PET-OMat-S+D3(BJ) (machine-learned potential) run on Sc4In3N7 in Immm finished: Hill shear modulus = 115.8 GPa, Hill-averaged Young's modulus = 287.4 GPa, Voigt-Reuss-Hill Poisson ratio ν_VRH = 0.241, longitudinal wave velocity of the polycrystalline aggregate = 7.381 km s⁻¹, transverse acoustic velocity vT in polycrystalline form = 4.313 km s⁻¹, θD^el = 624.5 K
PBEsol run on Ga2CaO4 in P21/m, no. 11 finished: Hill shear modulus = 67.78 GPa, Hill-averaged Young's modulus = 175.6 GPa, Voigt-Reuss-Hill Poisson ratio ν_VRH = 0.295, longitudinal wave velocity of the polycrystalline aggregate = 6.754 km s⁻¹, transverse acoustic velocity vT in polycrystalline form = 3.642 km s⁻¹
PET-MAD-S 1.6 (machine-learned potential) run on BiSc6Sb2S3 in C2/m, no. 12 finished: Hill shear modulus = 51.13 GPa, Hill-averaged Young's modulus = 125.7 GPa, highest Gamma-point phonon wavenumber of the calculated cell = 282.6 cm⁻¹, ΔH_mix relative to Sc2BiS (R-3m) and Sc2SbS (R-3m) = 7.759 meV atom⁻¹, Voigt-Reuss-Hill Poisson ratio ν_VRH = 0.229, longitudinal wave velocity of the polycrystalline aggregate = 5.240 km s⁻¹
PET-OMat-S (machine-learned potential) run on HfNb2MoO6 in R3 (remark: doubtful: it relaxed to a cell whose proportions differ from the given one's by over 8%) finished: Hill shear modulus = 24.56 GPa, Hill-averaged Young's modulus = 70.42 GPa, elastic stiffness constant C11 = 190.6 GPa, elastic stiffness constant C12 = 159.5 GPa, elastic stiffness constant C13 = 174.2 GPa, elastic stiffness constant C33 = 208.5 GPa
SevenNet-0 (machine-learned potential) run on Nb5TaK2O16 in P1, no. 1 finished: Hill shear modulus = 44.01 GPa, Hill-averaged Young's modulus = 111.8 GPa, Voigt-Reuss-Hill Poisson ratio ν_VRH = 0.270, longitudinal wave velocity of the polycrystalline aggregate = 5.323 km s⁻¹, transverse acoustic velocity vT in polycrystalline form = 2.988 km s⁻¹, θD^el = 413.2 K
PET-OMat-S (machine-learned potential) run on Cu2Co3Fe in P2/m, no. 10 finished: Hill shear modulus = 58.14 GPa, Hill-averaged Young's modulus = 155.8 GPa, Voigt-Reuss-Hill Poisson ratio ν_VRH = 0.340, longitudinal wave velocity of the polycrystalline aggregate = 5.223 km s⁻¹, transverse acoustic velocity vT in polycrystalline form = 2.573 km s⁻¹, θD^el = 382.9 K
rVV10 run on GaInTe5 in Cmc21, no. 36 finished: Hill shear modulus = 9.66 GPa, Hill-averaged Young's modulus = 25.20 GPa, highest Gamma-point phonon wavenumber of the calculated cell = 212.0 cm⁻¹, ΔH_mix relative to In2Te5 (Cc) and Ga2Te5 (Cc) = 6.436 meV atom⁻¹, Voigt-Reuss-Hill Poisson ratio ν_VRH = 0.304
LDA run on rock-salt CsBr finished: Hill shear modulus = 6.46 GPa, Hill-averaged Young's modulus = 17.14 GPa, elastic stiffness constant C11 = 41.24 GPa, elastic stiffness constant C12 = 4.18 GPa, elastic stiffness constant C44 = 2.59 GPa, highest Gamma-point phonon wavenumber of the calculated cell = 88.24 cm⁻¹; vs experiment: CsBr (Pm-3m): Young's modulus 23.4 GPa (polycrystal, 220 K, Hill average computed from single-crystal elastic constants); CsBr (cubic, Pm-3m): shear modulus 8.8 GPa (293 K, polycrystal average from single-crystal data)
MACE-MPA-0 (machine-learned potential) run on Ag2Cs2SeTe in P-6m2, no. 187 finished: Hill shear modulus = 12.49 GPa, Hill-averaged Young's modulus = 31.33 GPa, elastic stiffness constant C11 = 54.07 GPa, elastic stiffness constant C12 = 23.19 GPa, elastic stiffness constant C13 = 8.62 GPa, elastic stiffness constant C33 = 24.10 GPa
PBEsol run on MgGeP2O8 in C2/m finished: Hill shear modulus = 71.35 GPa, Hill-averaged Young's modulus = 170.4 GPa, Voigt-Reuss-Hill Poisson ratio ν_VRH = 0.194, longitudinal wave velocity of the polycrystalline aggregate = 7.073 km s⁻¹, transverse acoustic velocity vT in polycrystalline form = 4.357 km s⁻¹
PET-OMAD-S+D3(BJ) (machine-learned potential) run on MgZn5S6 in Pmm2 finished: Hill shear modulus = 29.03 GPa, Hill-averaged Young's modulus = 77.39 GPa, Voigt-Reuss-Hill Poisson ratio ν_VRH = 0.333, longitudinal wave velocity of the polycrystalline aggregate = 5.436 km s⁻¹, transverse acoustic velocity vT in polycrystalline form = 2.721 km s⁻¹, θD^el = 339.5 K
MACE-MPA-0 (machine-learned potential) run on MoNbN in P4/nmm, no. 129 finished: Hill shear modulus = 97.64 GPa, Hill-averaged Young's modulus = 262.0 GPa, elastic stiffness constant C11 = 401.4 GPa, elastic stiffness constant C12 = 252.1 GPa, elastic stiffness constant C13 = 184.7 GPa, elastic stiffness constant C33 = 438.0 GPa
EAM (force field) run on Pt5Ag3 in Amm2, no. 38 finished: Hill shear modulus = 55.83 GPa, Hill-averaged Young's modulus = 154.3 GPa, Voigt-Reuss-Hill Poisson ratio ν_VRH = 0.381, longitudinal wave velocity of the polycrystalline aggregate = 4.066 km s⁻¹, transverse acoustic velocity vT in polycrystalline form = 1.780 km s⁻¹, θD^el = 241.0 K
MACE-MPA-0 (machine-learned potential) run on Zn4SSeTe2 in I-42m, no. 121 finished: Hill shear modulus = 22.85 GPa, Hill-averaged Young's modulus = 59.68 GPa, elastic stiffness constant C11 = 68.94 GPa, elastic stiffness constant C12 = 40.48 GPa, elastic stiffness constant C13 = 41.94 GPa, elastic stiffness constant C33 = 74.84 GPa
PBEsol run on KBiSSe in R3m finished: Hill shear modulus = 22.36 GPa, Hill-averaged Young's modulus = 56.22 GPa, elastic stiffness constant C11 = 74.19 GPa, elastic stiffness constant C12 = 21.10 GPa, elastic stiffness constant C13 = 24.74 GPa
EAM (force field) run on WTa7 in Cmmm, no. 65 finished: Hill shear modulus = 74.62 GPa, Hill-averaged Young's modulus = 199.5 GPa, Voigt-Reuss-Hill Poisson ratio ν_VRH = 0.337, longitudinal wave velocity of the polycrystalline aggregate = 4.219 km s⁻¹, transverse acoustic velocity vT in polycrystalline form = 2.093 km s⁻¹, θD^el = 268.5 K
PET-OMAD-S (machine-learned potential) run on Al4InN5 in Imm2, no. 44 finished: Hill shear modulus = 95.14 GPa, Hill-averaged Young's modulus = 242.7 GPa, Voigt-Reuss-Hill Poisson ratio ν_VRH = 0.275, Vickers hardness (empirical model) = 14.37 GPa, longitudinal wave velocity of the polycrystalline aggregate = 8.465 km s⁻¹, transverse acoustic velocity vT in polycrystalline form = 4.714 km s⁻¹
PBEsol run on BaTaNbO6 in Cm finished: Hill shear modulus = 42.34 GPa, Hill-averaged Young's modulus = 109.9 GPa, highest Gamma-point phonon wavenumber of the calculated cell = 834.9 cm⁻¹, ΔH_mix relative to BaTa2O6 (C2/m) and BaNb2O6 (C2/m) = -0.204 meV atom⁻¹, Voigt-Reuss-Hill Poisson ratio ν_VRH = 0.298, longitudinal wave velocity of the polycrystalline aggregate = 4.931 km s⁻¹
PET-OMat-S (machine-learned potential) run on VWTa2C4 in Amm2, no. 38 finished: Hill shear modulus = 152.4 GPa, Hill-averaged Young's modulus = 389.7 GPa, Voigt-Reuss-Hill Poisson ratio ν_VRH = 0.279, longitudinal wave velocity of the polycrystalline aggregate = 6.319 km s⁻¹, transverse acoustic velocity vT in polycrystalline form = 3.500 km s⁻¹, θD^el = 525.8 K
PBEsol run on TiHf2Ba3O9 in P-3m1, no. 164 finished: Hill shear modulus = 107.3 GPa, Hill-averaged Young's modulus = 266.5 GPa, elastic stiffness constant C11 = 312.7 GPa, elastic stiffness constant C12 = 99.95 GPa, elastic stiffness constant C13 = 104.5 GPa
rVV10 run on Au2AsPSe8 in P1 finished: Hill shear modulus = 8.04 GPa, Hill-averaged Young's modulus = 21.15 GPa, highest Gamma-point phonon wavenumber of the calculated cell = 419.4 cm⁻¹, ΔH_mix relative to AuPSe4 (P-1) and AuAsSe4 (P-1) = 0.118 meV atom⁻¹, Voigt-Reuss-Hill Poisson ratio ν_VRH = 0.316
SevenNet-0 (machine-learned potential) run on ZnIr2Ge in P4/mmm, no. 123 finished: Hill shear modulus = 21.68 GPa, Hill-averaged Young's modulus = 62.54 GPa, elastic stiffness constant C11 = 233.6 GPa, elastic stiffness constant C12 = 215.8 GPa, elastic stiffness constant C13 = 177.9 GPa, elastic stiffness constant C33 = 167.4 GPa
PET-OMAD-S (machine-learned potential) run on CdP2 in I4122 finished: Hill shear modulus = 26.88 GPa, Hill-averaged Young's modulus = 68.61 GPa, elastic stiffness constant C11 = 60.61 GPa, elastic stiffness constant C12 = 41.03 GPa, elastic stiffness constant C13 = 41.23 GPa, elastic stiffness constant C33 = 106.3 GPa
PET-OMat-S (machine-learned potential) run on Ti4AuZn in P4/mmm finished: Hill shear modulus = 53.24 GPa, Hill-averaged Young's modulus = 138.3 GPa, elastic stiffness constant C11 = 178.1 GPa, elastic stiffness constant C12 = 62.50 GPa, elastic stiffness constant C13 = 99.23 GPa, elastic stiffness constant C33 = 150.8 GPa
PBEsol run on Cd2Al in P-62m finished: Hill shear modulus = 4.19 GPa, Hill-averaged Young's modulus = 12.28 GPa, elastic stiffness constant C11 = 57.90 GPa, elastic stiffness constant C12 = 54.48 GPa, elastic stiffness constant C13 = 55.44 GPa, elastic stiffness constant C33 = 98.58 GPa
PBEsol run on WCd3N4 in I-42m, no. 121 finished: Hill shear modulus = 39.25 GPa, Hill-averaged Young's modulus = 107.0 GPa, elastic stiffness constant C11 = 170.3 GPa, elastic stiffness constant C12 = 110.1 GPa, elastic stiffness constant C13 = 111.2 GPa
MACE-MPA-0 (machine-learned potential) run on GaRb3P2O8 in C2/m, no. 12 finished: Hill shear modulus = 32.22 GPa, Hill-averaged Young's modulus = 82.24 GPa, Voigt-Reuss-Hill Poisson ratio ν_VRH = 0.276, longitudinal wave velocity of the polycrystalline aggregate = 5.031 km s⁻¹, transverse acoustic velocity vT in polycrystalline form = 2.797 km s⁻¹, θD^el = 377.2 K
PET-OMAD-S+D3(BJ) (machine-learned potential) run on MgSiO3 in C2/m, no. 12 finished: Hill shear modulus = 92.90 GPa, Hill-averaged Young's modulus = 229.2 GPa, Voigt-Reuss-Hill Poisson ratio ν_VRH = 0.234, longitudinal wave velocity of the polycrystalline aggregate = 8.873 km s⁻¹, transverse acoustic velocity vT in polycrystalline form = 5.232 km s⁻¹, θD^el = 805.9 K; vs experiment: MgSiO3 (Ca-poor pyroxene): shear modulus 76 GPa; MgSiO3 (bridgmanite, Pnma): transverse speed of sound 6.69 km/s; MgSiO3 (enstatite, Pbca): Poisson's ratio 0.22, Debye temperature 734 K (298 K, from elastic constants); MgSiO3 (perovskite, Pnma): longitudinal speed of sound 10.94 km/s (298 K, isotropic average); MgSiO3 (phase not stated): Young's modulus 90 GPa (ceramic)
PBEsol run on BiHgRbBrCl5 in P1, no. 1 finished: Hill shear modulus = 4.06 GPa, Hill-averaged Young's modulus = 10.87 GPa, highest Gamma-point phonon wavenumber of the calculated cell = 239.4 cm⁻¹, ΔH_mix relative to RbHgBiBr6 (P312) and RbHgBiCl6 (P312) = -1.171 meV atom⁻¹, Voigt-Reuss-Hill Poisson ratio ν_VRH = 0.340, longitudinal wave velocity of the polycrystalline aggregate = 2.031 km s⁻¹
SevenNet-0 (machine-learned potential) run on CuNiPtSc in Pmmm, no. 47 finished: Hill shear modulus = 34.07 GPa, Hill-averaged Young's modulus = 94.55 GPa, Voigt-Reuss-Hill Poisson ratio ν_VRH = 0.388, longitudinal wave velocity of the polycrystalline aggregate = 4.208 km s⁻¹, transverse acoustic velocity vT in polycrystalline form = 1.802 km s⁻¹, θD^el = 249.6 K
PET-OMat-S (machine-learned potential) run on Zn2Cd2S3Se in Pmm2, no. 25 finished: Hill shear modulus = 23.36 GPa, Hill-averaged Young's modulus = 61.65 GPa, Voigt-Reuss-Hill Poisson ratio ν_VRH = 0.320, longitudinal wave velocity of the polycrystalline aggregate = 4.370 km s⁻¹, transverse acoustic velocity vT in polycrystalline form = 2.251 km s⁻¹, θD^el = 260.5 K
PET-OMAD-S (machine-learned potential) run on TiCaO3 in R-3, no. 148 finished: Hill shear modulus = 61.72 GPa, Hill-averaged Young's modulus = 161.8 GPa, elastic stiffness constant C11 = 264.8 GPa, elastic stiffness constant C12 = 130.4 GPa, elastic stiffness constant C13 = 80.39 GPa, elastic stiffness constant C33 = 197.4 GPa; vs experiment: TiCaO3 (Pnma): shear modulus 105.5 GPa (polycrystal, pulse-echo ultrasonics)